Simulation summary

PET-OMat-S+D3(BJ) (machine-learned potential) gives Bi4Sb2Te9 (C2/m) a shear modulus (Hill average) of 16.55 GPa, a Young's modulus (Hill average) of 43.07 GPa and a Poisson's ratio (Hill average) of 0.301.

MACE-MPA-0 (machine-learned potential) predicts that AlInO3 (R3c) has a shear modulus (Hill average) of 91.25 GPa, a Young's modulus (Hill average) of 231.6 GPa, an elastic constant C11 of 344.3 GPa, an elastic constant C12 of 148.2 GPa, an elastic constant C13 of 84.69 GPa and an elastic constant C33 of 231.5 GPa.

GFN1-xTB (tight binding) predicts that Ga2Al2As3P (Fmm2) has a shear modulus (Hill average) of 31.48 GPa, a Young's modulus (Hill average) of 81.08 GPa, an energy of mixing from GaAlAs2 and GaAlP2 in the P-4m2 structure of -18.52 meV/atom, a Poisson's ratio (Hill average) of 0.288, a Vickers hardness (empirical estimate) of 4.754 GPa and a longitudinal speed of sound in a polycrystal of 5.046 km/s.

MACE-MPA-0 (machine-learned potential) predicts that HfSnSiGeO8 (I-4) has a shear modulus (Hill average) of 82.51 GPa, a Young's modulus (Hill average) of 219.7 GPa, an elastic constant C11 of 407.7 GPa, an elastic constant C12 of 172.4 GPa, an elastic constant C13 of 142.8 GPa and an elastic constant C33 of 271.0 GPa.

PET-OMAD-S (machine-learned potential) gives TaNbMoWAs8 (Cm) a shear modulus (Hill average) of 80.04 GPa, a Young's modulus (Hill average) of 201.4 GPa, a highest zone-centre vibration of the computed cell of 279.8 cm⁻¹, an energy of mixing from TaNbW2As8 and TaNbMo2As8 in the Cm structure of -0.520 meV/atom, a Poisson's ratio (Hill average) of 0.258 and a longitudinal speed of sound in a polycrystal of 5.142 km/s.

r2SCAN+D3(BJ)-ATM gives LiCuO2 (C2/m) a shear modulus (Hill average) of 51.61 GPa, a Young's modulus (Hill average) of 131.3 GPa, a Poisson's ratio (Hill average) of 0.272, a longitudinal speed of sound in a polycrystal of 5.952 km/s, a transverse speed of sound in a polycrystal of 3.331 km/s and an elastic Debye temperature of 527.8 K.

r2SCAN+D3(BJ) predicts that cubic boron monoarsenide has a shear modulus (Hill average) of 139.5 GPa, a Young's modulus (Hill average) of 317.2 GPa, an elastic constant C11 of 295.5 GPa, an elastic constant C12 of 70.74 GPa, an elastic constant C44 of 161.2 GPa and a Poisson's ratio (Hill average) of 0.137. Experimentally, it has a shear modulus of 128 GPa (zincblende, single crystal, averaged), a Young's modulus of 388 GPa (cubic, single crystal), a C11 of 291 GPa (single crystal, 295 K, picosecond interferometry), a C12 of 79.5 GPa (zinc blende, single crystal, from C11 and literature bulk modulus), a C44 of 149 GPa (zinc blende, single crystal, 300 K, picosecond ultrasonics with literature bulk modulus) and a Poisson's ratio of 0.22 (cubic).

DFT-LDA predicts that Zn2SeTe (P-4m2) has a shear modulus (Hill average) of 28.17 GPa, a Young's modulus (Hill average) of 73.48 GPa, an elastic constant C11 of 107.8 GPa, an elastic constant C12 of 29.92 GPa, an elastic constant C13 of 50.42 GPa and an elastic constant C33 of 85.69 GPa.

GGA-PBEsol gives Ga2AlInO6 (R3) a shear modulus (Hill average) of 93.75 GPa, a Young's modulus (Hill average) of 243.7 GPa, a highest zone-centre vibration of the computed cell of 667.1 cm⁻¹, an energy of mixing from GaAlO3 and GaInO3 in the R-3 structure of 26.14 meV/atom, a Poisson's ratio (Hill average) of 0.300 and a longitudinal speed of sound in a polycrystal of 7.260 km/s.

PET-OMat-S+D3(BJ) (machine-learned potential) gives Bi2Sb4Se6Te3 (C2/m) a shear modulus (Hill average) of 18.60 GPa, a Young's modulus (Hill average) of 47.37 GPa and a Poisson's ratio (Hill average) of 0.274.

r²SCAN predicts that MgZnO2 (Cmmm) has a shear modulus (Hill average) of 36.01 GPa, a Young's modulus (Hill average) of 98.65 GPa, a Poisson's ratio (Hill average) of 0.370, a longitudinal speed of sound in a polycrystal of 6.520 km/s, a transverse speed of sound in a polycrystal of 2.965 km/s and an elastic Debye temperature of 430.7 K.

EAM (force field) predicts that NiAgAl2 (R-3m) (remark: doubtful: it relaxed to a cell whose proportions differ from the given one's by over 8%) has a shear modulus (Hill average) of 34.16 GPa, a Young's modulus (Hill average) of 92.37 GPa, an elastic constant C11 of 174.5 GPa, an elastic constant C12 of 88.33 GPa, an elastic constant C13 of 70.47 GPa and an elastic constant C33 of 140.0 GPa.

GGA-PBE gives Cd4Te3S (P-43m) a shear modulus (Hill average) of 13.57 GPa, a Young's modulus (Hill average) of 36.47 GPa, an energy of mixing from CdTe and CdS in the F-43m structure of 26.12 meV/atom, a Poisson's ratio (Hill average) of 0.344, a longitudinal speed of sound in a polycrystal of 3.260 km/s and a transverse speed of sound in a polycrystal of 1.591 km/s.

SevenNet-l3i5 (machine-learned potential) predicts that In2CO (P3m1) has a shear modulus (Hill average) of 37.09 GPa, a Young's modulus (Hill average) of 98.38 GPa, an elastic constant C11 of 172.7 GPa, an elastic constant C12 of 87.27 GPa, an elastic constant C13 of 73.74 GPa and an elastic constant C33 of 92.83 GPa.

SevenNet-l3i5+D3(BJ) (machine-learned potential) gives LuScNi2Sb2 (R3m) a shear modulus (Hill average) of 41.28 GPa, a Young's modulus (Hill average) of 111.2 GPa, an elastic constant C11 of 174.4 GPa, an elastic constant C12 of 91.59 GPa, an elastic constant C13 of 97.99 GPa and an elastic constant C33 of 167.3 GPa.

MACE-MPA-0 (machine-learned potential) gives Hg3Mg3Se5S (P31m) a shear modulus (Hill average) of 15.42 GPa, a Young's modulus (Hill average) of 41.42 GPa, a highest zone-centre vibration of the computed cell of 289.2 cm⁻¹ and an energy of mixing from HgMgS2 and HgMgSe2 in the P3m1 structure of 5.948 meV/atom.